1. MgZn3O4 (Pm): GGA-PBEsol calculated band gap Eg 1.16 eV [observed: Mg0.25Zn0.75O (alloy, wurtzite, P63mc): band gap = 3.8 eV (film, 300 K, optical absorption)]